{"formula": "brownmillerite In₂Ba₂O₅", "case": "neutral vacant O site (site 1 of 3), 36-atom cell", "observed": "In2Ba2O5 (Ima2): optical gap 2.94 eV (at an unstated temperature, by diffuse reflectance spectroscopy, on a polycrystal)", "xc": "HSE06", "calculated maximum gap around the Fermi energy [eV]": 2.559, "calculated energy separation between the highest filled and lowest empty states [eV]": 2.559}
{"formula": "rhombohedral CoRh", "sg": "R3̄m", "xc": "RPBE", "near-Fermi-level density of states (DOS, window half-width ≈ 0.4 eV) [states/eV per atom]": 1.348, "spin polarization ratio near the Fermi energy [%]": -35.24, "highest spin magnetic moment among all atomic sites [μB]": 1.931}